Calculated properties

AlBO3 [P6322] by DD-RSH-CAM => computed excess of the least direct gap over the band gap by DD-RSH-CAM 0.43 eV
Li₂Hf(CN₂)₃ [R-3c, no. 167] by r²SCANh => volume 11 Å³ per atom
aluminium arsenate [I4₁md, no. 109], temperature: 300, grain: 20, mass of: Al, mass: 74.9 by Boltzmann equation in r²SCAN, with Al's mass set to 74.9 => mean lattice thermal conductivity at 300 K by the Boltzmann equation in r2SCAN, with one element's mass changed 29.85 W/(m K), lattice thermal conductivity in its best direction at 300 K by the Boltzmann equation in r2SCAN, with one element's mass changed 35.61 W/(m K), lattice thermal conductivity in its worst direction at 300 K by the Boltzmann equation in r2SCAN, with one element's mass changed 26.96 W/(m K), ratio of the best direction's lattice thermal conductivity to the worst's at 300 K by the Boltzmann equation in r2SCAN, with one element's mass changed 1.32, mean lattice thermal conductivity with one isotope of each element at 300 K by the Boltzmann equation in r2SCAN, with one element's mass changed 29.87 W/(m K), mean width of the phonons, as a share of their frequency, at 300 K by the Boltzmann equation in r2SCAN, with one element's mass changed 0.92 %
YTiRuO₆ [Pmn2₁, no. 31] by r2SCAN => net magnetic moment 0.0 μB per atom
BaSbSe₂F [Pmn2₁, no. 31] by r2SCAN => electronic permittivity by r2SCAN 10.89
Na₂InGaSn₄ [P2₁, no. 4] by r²SCAN+rVV10 => volume 28 Å³ per atom
Lu₃NiC₄ [Immm, no. 71] by r2SCAN => density 10.50 g/cm³, energy above competing phases 93 meV/atom, cohesive energy 6.39 eV/atom, states at Fermi level 0.23 per eV per atom
K₂MgGa₃F₁₂ [Pn-3m, no. 224] by r2SCAN => shear modulus 47 GPa, Young's modulus 121 GPa
BaPt₂S₃ [P4₁2₁2, no. 92] by r2SCAN => volume 24 Å³ per atom [observed: volume = 23.55 Å³/atom (diffraction)]
Zr₄O₅N₂ [Fmm2, no. 42] by HSE06 => computed band gap 3.8 eV
Li₃Cu₃SeS₂ [Cmcm, no. 63] by an independent-particle absorption spectrum (r²SCAN+rVV10, shifted to HSE06's gap) => computed height of the onset of absorption above the band gap 0.02 eV, birefringence at 589 nm 0.635, refractive index at 589 nm 2.99
K₂NaSbSeS₃ [Cm, no. 8] by r²SCAN+rVV10 => static dielectric constant 8
chalcopyrite MgSnP₂ by TASK => computed excess of the least direct gap over the band gap in TASK 0.11 eV
Co3GeSi5 [P-3m1] by r2SCAN => net magnetic moment 0.0 μB per atom
BaNb2Te4 [Pbcm] by HSE06 => net magnetic moment 0.0 μB per atom
MnAlSi [I4mm, no. 107] by r2SCAN => formation energy -0.3 eV per atom
PtCu₃Ga₄Al₄ [P-43m, no. 215] by r2SCAN => ratio of the second-greatest to the greatest of the three principal plasma energies 1, share of sunlight that a flat surface absorbs 27 %, transmittance of daylight through a film 10 nm thick 39 %, plasmonic quality −ε1/ε2 at 633 nm 0.95, reflectance at 633 nm 64 %, contrast of the reflectance between polarisations at 633 nm 0 points
WTe₃O₉ [P31c, no. 159] by r²SCAN+rVV10 => density 6.59 g/cm³, energy above competing phases 22 meV/atom, cohesive energy 4.65 eV/atom
Rb₂BaSnTe₄ [I-42m, no. 121] by HSE06 => computed band gap 1.8 eV
Sc₂BiSe [P6₃/mmc, no. 194] by r2SCAN => net magnetic moment 0.0 μB per atom
InBi₃ [Pm-3m, no. 221] by r²SCAN+rVV10 => net magnetic moment 0.0 μB per atom
Ti₇Si₄N₁₃ [R-3m, no. 166] by r²SCAN, from the optical spectrum => plasma energy of the free electrons 3.63 eV
Ir3AlSi3 [P41212] by HSE06 => computed least direct gap 0.78 eV
CH₂B₃N₃ [Pmm2, no. 25] by r²SCAN+rVV10 => formation energy -1.0 eV per atom
hexagonal BaAl2O4 [P63], wavelength: 193, thickness: 2000, diameter: 50, bias: 3, gap: HSE06, bands: semilocal by HSE06, with r²SCAN's spin-orbit correction => computed band gap in the photodiode 5.80 eV
Ge₂AsSe₂ [R3m, no. 160] by r²SCAN+rVV10 => formation energy -0.1 eV per atom
platinum monosulfide [P4₂/m, no. 84] by r²SCAN with spin-orbit coupling => band gap by r2SCAN with spin-orbit coupling 0.41 eV
MgNiO2 [R-3m], temperature: 300 by r²SCAN+U => share of the heat-carrying phonons' scattering that is by four-phonon collisions at 300 K by the Boltzmann equation in r2SCAN+U 6.1 %, free path beyond which half of the heat is carried at 300 K by the Boltzmann equation in r2SCAN+U 43.9 nm, rise in the lattice thermal conductivity in r2SCAN+U at 300 K with one isotope of each element 6.1 %
BaSnO₂ [Cc, no. 9] by r2SCAN => volume 20 Å³ per atom
barium hexafluoroiridate(IV) [R-3, no. 148] by HSE06 => computed band gap 2.1 eV
ZnSnN2 [Pmc21] by Boltzmann equation in r²SCAN => share of the lattice thermal conductivity that is tunnelling between modes at 300 K by the Boltzmann equation in r2SCAN 0.17 %, ratio of the best direction's lattice thermal conductivity to the worst's at 300 K by the Boltzmann equation in r2SCAN 1.30, lattice thermal conductivity in its worst direction at 300 K by the Boltzmann equation in r2SCAN 47.48 W/(m K), mean width of the phonons, as a share of their frequency, at 300 K by the Boltzmann equation in r2SCAN 0.40 %, mean lattice thermal conductivity in r2SCAN at 300 K 53.8 W/(m K)
Os₃GaAlGe₃ [P-4, no. 81] by HSE06 => computed band gap 1.3 eV